{"formula": "β-Si₃N₄", "case": "point defect V_Si (q = 0), 28-atom cell, N-rich growth conditions", "xc": "DFT-LDA", "remark": "doubtful: it includes the strain energy of another functional's geometry", "formation energy [eV]": 8.59}
{"formula": "libethenite (HCu₂PO₅)", "case": "point defect Cl_O (site 2 of 4), 1/20 substitution", "xc": "DFT (PBE)", "remark": "doubtful: the moment doesn't fit the electron count, so bands are partly filled on this k-mesh", "net spin moment of the cell [μB]": 5.107, "largest spin moment on one atom [μB]": 0.557}
{"formula": "Ti4C3N", "sg": "R-3m", "xc": "DFT (PBEsol)", "density of states within about 0.2 eV of the Fermi level [states/eV per atom]": 0.205}
{"formula": "ordered Hf₀.₂Zr₀.₈N", "sg": "No. 71", "case": "(010) facet, 6.8 Å thin film", "xc": "DFT (PBEsol)", "mean distance to the nearest neighbour [Å]": 2.203, "distance between the film's outermost nuclei [Å]": 4.727, "shortest distance between two atoms [Å]": 2.124}
{"formula": "ε-FeSi", "measured": "band gap 0.07 eV (cubic B20, single crystal, infrared reflectivity)", "xc": "DFT (PBE)", "computed band gap [eV]": 0.15}
{"formula": "K3 O8 Ta1", "sg": "No. 121", "case": "point defect Na_K (8-fold site), 1/6 substitution", "xc": "r2SCAN meta-GGA", "remark": "doubtful: it includes the strain energy of another functional's geometry", "substitution energy [eV]": 0.63}
{"formula": "CuSeS", "sg": "Pca21", "case": "(100) surface, 9.0 Å film", "xc": "DFT (PBE)", "surface energy [J/m2]": 0.18}
{"formula": "TiSi2-type TiGe₂", "xc": "PET-MAD-S 1.6 (machine-learned potential)", "formation energy [eV/atom]": -0.40}
{"formula": "ordered Mg₀.₂₅Cd₀.₂₅Zn₀.₅Te", "sg": "No. 8", "case": "(010) facet, 6.6 Å thin film", "xc": "DFT-LDA", "electron affinity [eV]": 3.79}
{"formula": "Ag5 Li2", "sg": "No. 12", "case": "(100) facet, 9.7 Å thin film", "xc": "DFT (PBEsol)", "density of states within about 0.2 eV of the Fermi level [states/eV per atom]": 0.296}
{"formula": "MgCd3ZnTe5", "sg": "R3m", "case": "(11-20) surface, 9.0 Å film", "xc": "DFT (PBEsol)", "electron affinity [eV]": 3.73}
{"formula": "C1 Ge3", "sg": "No. 8", "case": "point defect In_Ge (site 1 of 12), 1/36 substitution", "xc": "GFN1-xTB (tight binding)", "density of states within about 0.4 eV of the Fermi level [states/eV per atom]": 0.083}
{"formula": "calcite-type InBO₃", "case": "point defect Si_B, 1/8 substitution", "xc": "DFT (PBE)", "lattice constant a [Å]": 4.951, "lattice constant c [Å]": 15.86, "mean distance from the doped site to its 3 nearest neighbours [Å]": 1.601, "change in volume per atom [%]": 3.213}
{"formula": "CsTlClI", "sg": "P4mm", "case": "(110) surface, 3.4 Å film", "xc": "r2SCAN+D3(BJ)", "electron affinity [eV]": 1.83}
{"formula": "bct Si", "sg": "I4/mmm", "measured": "Si (Fd-3m): volume 20.02 Å³/atom (300 K, diffraction)", "xc": "GFN1-xTB (tight binding)", "volume [Å³/atom]": 23.1}
{"formula": "C40 VSi₂", "sg": "No. 180", "case": "(0001) facet, 4.2 Å thin film", "xc": "r2SCAN meta-GGA", "remark": "doubtful: it includes the strain energy of another functional's geometry", "surface energy [J/m2]": 2.20}
{"formula": "beta-Ge3N4", "sg": "P63/m", "case": "(0001) surface, 4.7 Å film", "xc": "DFT (PBE)", "ionization potential [eV]": 6.11}
{"formula": "Sb4Se3Te3", "sg": "P-1", "case": "neutral Se-on-Te antisite (6-fold site), 30-atom cell, from the pure elements", "xc": "DFT (PBEsol)", "formation energy [eV]": -0.33}
{"formula": "Mo2 W5", "sg": "No. 69", "case": "(100) facet, 4.8 Å thin film", "xc": "r2SCAN meta-GGA", "remark": "doubtful: it includes the strain energy of another functional's geometry", "surface energy [J/m2]": 4.04}
{"formula": "rock-salt LaSb", "sg": "Fm-3m", "case": "(110) surface, 11.4 Å film", "xc": "DFT (PBE)", "work function [eV]": 3.54}
{"formula": "MoRu", "sg": "P-6m2", "case": "(11-20) surface, 9.6 Å film", "xc": "rVV10", "work function [eV]": 4.57}
{"formula": "Rb3Au3Sb2", "sg": "R-3m", "measured": "volume 32.49 Å³/atom (diffraction)", "xc": "DFT (PBE)", "volume [Å³/atom]": 35.2}
{"formula": "FeB2", "sg": "Pnma", "xc": "DFT (PBEsol)", "formation energy [eV/atom]": -0.37}
{"formula": "Fe1 Ru1", "sg": "No. 221", "xc": "DFT (PBE)", "computed band gap [eV]": 0.00}
{"formula": "Ba1 P1 Pt1", "sg": "No. 198", "case": "point defect V_Pt (q = 0), periodic cell with 24 atoms", "xc": "DFT-LDA", "density of states within about 0.4 eV of the Fermi level [states/eV per atom]": 0.399}
{"formula": "Al2 C1 Te1", "sg": "No. 160", "xc": "PBEsol0", "computed widest gap near the Fermi level [eV]": 1.112, "computed gap between filled and empty levels [eV]": 1.112}
{"formula": "beta-H₂NiO₂", "case": "2D form, 2-layer slab", "xc": "HSE06 hybrid DFT", "largest spin moment on one atom [μB]": 1.728}
{"formula": "AgNiIn", "sg": "I4mm", "case": "(100) surface, 9.4 Å film", "xc": "r2SCAN meta-GGA", "density of states within about 0.2 eV of the Fermi level [states/eV per atom]": 0.547}
{"formula": "zincblende CdO", "case": "point defect Y_Cd, with 6.25% yttrium", "xc": "DFT (PBEsol)", "lattice constant a [Å]": 5.078, "mean distance from the doped site to its 4 nearest neighbours [Å]": 2.142, "change in volume per atom [%]": 0.691}
{"formula": "NiCu4Al5", "sg": "Cm", "case": "(010) surface, 6.1 Å film", "xc": "DFT (PBEsol)", "computed band gap [eV]": 0.00}
{"formula": "Sb2Se2Te", "sg": "R3m", "case": "neutral Sb-on-Se antisite (3-fold site), 35-atom cell, from the pure elements", "xc": "PBE+D3(BJ)", "formation energy [eV]": 0.98}
{"formula": "Hf2CN", "sg": "R-3m", "case": "(10-10) surface, 5.5 Å film", "xc": "DFT-LDA", "work function [eV]": 4.22}